Simulation summary

Within HSE06 hybrid DFT, Ba2ZnO2Te in P4/mmm, No. 123 is found to have a calculated E_gap of 0.88 eV. Within r2SCAN meta-GGA, tantalum(III) nitride in P-62m, No. 189 is found to have a volume of 11.4 Å³ per atom. Experiment gives it a volume of 11.34 Å³/atom (diffraction). BePdS2 in P-4m2, No. 115 was studied in r2SCAN meta-GGA, where its calculated density equals 4.49 g/cm3, its decomposition energy ΔE_d (compound minus competing phases) equals 11 meV atom⁻¹ and its cohesive energy (E_coh) equals 4.29 eV per atom. ZrSnTe in P4/nmm, No. 129 was studied in r2SCAN meta-GGA, where its flat-surface absorptance averaged over the solar spectrum equals 52 %, its plasmonic quality factor −ε_1/ε_2 at 300 nm equals 0.21, its R(300 nm) equals 54 %, its daylight transmittance at a film thickness of 10 nm equals 22 % and its reflectance difference between polarizations at 300 nm equals 4 points. Within DFT (PBEsol), LiMgIn in I4mm is found to have a volume of 20.2 Å³ per atom. 1T'-molybdenum(IV) telluride was studied in r2SCAN+rVV10, where its max. eigenvalue of the ω_p tensor equals 1.12 eV and its largest minus smallest principal plasma frequency equals 0.37 eV. Mg2IrH6 in Fm-3m, No. 225 was studied in r2SCAN meta-GGA, where its calculated density equals 5.63 g/cm3, its decomposition energy ΔE_d (compound minus competing phases) equals 111 meV atom⁻¹, its cohesive energy (E_coh) equals 3.02 eV per atom and its density of states at the Fermi energy equals 0.27 per eV per atom. Ca2MgGaN3 in Cm, No. 8 was studied in DFT-LDA, where its formation enthalpy equals -1.04 eV per atom. Within r2SCAN, from the optical spectrum, zirconium dodecaboride in Fm-3m, No. 225 (wavelength: 633, thickness: 10) is found to have an intraband plasma energy ħω_p of 6.63 eV. When ZrB12 (Fm-3m) is measured, the plasma energy is 5.5 eV (25 K, fit to reflectivity and ellipsometry). Within r2SCAN+rVV10, ScMgH4 in P4/mmm, No. 123 is found to have a calculated E_gap of 0.00 eV. Within BEEF-vdW, YbCu5 in P6/mmm, No. 191 is found to have a volume of 15.7 Å³ per atom. Experimentally, it has a volume of 14.85 Å³/atom (diffraction). Within r2SCAN+rVV10, Ba2CaCu2AuO7 in Pmmm, No. 47 is found to have a total magnetic moment per atom of 0.00 μB per atom.